Calculated properties

ordered Mg₀.₅Zn₀.₅O [R-3m], [11-20] axis strained uniaxially by +1.5% / DFT-LDA / volume: 9 Å³/atom
rock-salt silicon carbide / PBE+rVV10L (remark: doubtful: it includes the strain energy of another functional's geometry) / energy relative to the R3m structure: 716.2 meV/atom
potassium phosphide [P6₃/mmc], lattice parameters set to K₃As values / DFT-LDA / elastic constant C33: 32.52 GPa / elastic constant C44: 5.23 GPa / Poisson's ratio (Hill average): 0.301 / longitudinal speed of sound in a polycrystal: 3.495 km/s / transverse speed of sound in a polycrystal: 1.865 km/s / elastic Debye temperature: 191.6 K
rock-salt rubidium chloride, external pressure of 1.5 GPa / DFT (r2SCAN) / melting point: 1109 K [expt.: RbCl (Fm-3m) at ambient pressure: melting point = 715 °C]
YInAlGaO₆ [R3], (0001) in-plane biaxial strain of -0.5% / DFT (PBEsol) / electron effective mass: 0.33 m_e
Pb2AlNbO6 [P4/mmm], +1% uniaxial strain along [110] / DFT (PBE) / energy relative to the unstrained cell: 0.932 meV/atom / uniaxial stress, positive in tension: 2.437 GPa
niobium(V) oxide [Pbam] / DFT (r2SCAN) / volume: 17 Å³/atom [expt.: Nb2O5 (C2/c): volume = 11.91 Å³/atom (diffraction)]
SrSnPCl [R3m] / DFT (PBEsol) (remark: without LO-TO splitting) / highest zone-center phonon: 273 cm-1
ordered NiS₀.₅Te₀.₅ [R3m], -3.6% biaxial strain parallel to (0001), zero out-of-plane strain / PBE+D3(BJ) / mean distance to the nearest neighbour: 2.279 Å / shortest distance from Ni to its first shell of neighbours: 2.137 Å / longest distance from Ni to its first shell of neighbours: 2.433 Å
WZ gallium(III) arsenide / GFN1-xTB (tight binding) / bulk modulus: 56 GPa [expt.: GaAs (F-43m): bulk modulus = 75.5 GPa (300 K, adiabatic)]
GaVO4 [Cmmm] / DFT (r2SCAN) / electron effective mass: 0.82 m_e
α-quartz-type carbon dioxide, external pressure of 2.5 GPa / DFT (PBE) (remark: doubtful) / hole mass (harmonic mean over directions): 1.770 m_e
TiSn₃S₈ [R-3m] / hybrid DFT (HSE06) / calculated smallest direct gap: 1.452 eV
perovskite rubidium manganese trifluoride [Pm-3m], (001) in-plane biaxial strain of -1% / AM05 / volume: 15 Å³/atom
titania-II [Pbcn], [001] axis strained uniaxially by +0.8% / MACE-MPA-0 (machine-learned potential) / volume: 11 Å³/atom [expt.: unstrained TiO2 (P42/mnm): volume = 10.41 Å³/atom (diffraction)]
GeSi4C5 [R3m] / DFT (PBE) / static dielectric constant: 11
LaPb2 [P6/mmm] / PET-OMat-S (machine-learned potential) (remark: without LO-TO splitting) / highest zone-center phonon: 86 cm-1
InGaAl₂N₄ [P3m1] / DFT (PBE) / electron effective mass: 0.19 m_e
trinickel silicide [Pm-3m] / DFT (PBEsol) (remark: without LO-TO splitting) / highest zone-center phonon: 329 cm-1
ScAl2P2As [P-6m2] / PBE+D3(BJ) / density: 2.694 g/cm³ / mean distance to the nearest neighbour: 2.432 Å / lattice constant a: 4.190 Å / lattice constant c: 9.560 Å / mean distance from the Al site to its 4 nearest neighbours: 2.463 Å
ordered PbS₀.₅Se₀.₅ [R3m] / DFT (PBEsol) / electron effective mass: 0.41 m_e
GaAlAsSb [R3m], [0001] axis strained uniaxially by +2% / PET-OMat-S (machine-learned potential) (remark: without LO-TO splitting) / highest zone-center phonon: 311 cm-1
tin(IV) nitride [P6₃/m], under a pressure of 20 GPa, starting symmetry P63/m / DFT (PBEsol) / volume: 14 Å³/atom
Ti₃MoRuCo [P4mm], (001) in-plane biaxial strain of -1% / DFT (PBE) / volume: 14 Å³/atom
BaCaTi₂O₆ [Fm-3m], lattice parameters set to BaSrTi₂O₆ values / HSE03 / calculated band gap: 2.9 eV
ScSb₃Se₂Te₄, sheet, in-plane uniaxial ε = +4.8%, ⊥ shortest lattice translation, other dimensions kept constant / DFT (PBE) (remark: doubtful) / electron affinity: 4.2 eV
PdIrCo4Pt2 [P2/m] / DFT (r2SCAN) / density of states within about 0.2 eV of the Fermi level: 0.813 states/eV per atom / spin polarisation near the Fermi level: -62.14 % / largest spin moment on one atom: 2.076 μB
TiMoP [Pmn2₁] / WC / density of states within about 0.4 eV of the Fermi level: 0.577 states/eV per atom
CSi3 [P-4m2], at 6 GPa / DFT (PBE) / density of states at the Fermi level: 0.138 states/eV per atom
L12 Pt₃In / MACE-MPA-0 (machine-learned potential) / shear modulus (Hill average): 59.25 GPa / Young's modulus (Hill average): 160.9 GPa / elastic constant C11: 243.3 GPa / elastic constant C12: 161.6 GPa / elastic constant C44: 75.98 GPa / Poisson's ratio (Hill average): 0.358
Hf6AlSiC4 [P-6m2] / revPBE / density of states within about 0.4 eV of the Fermi level: 0.266 states/eV per atom
nickel gallate [R3m] / DFT (PBE) / calculated band gap: 0.0 eV [expt.: NiGa2O4 (alloy, Fd-3m): band gap = 3.8 eV (film, spectroscopic ellipsometry)]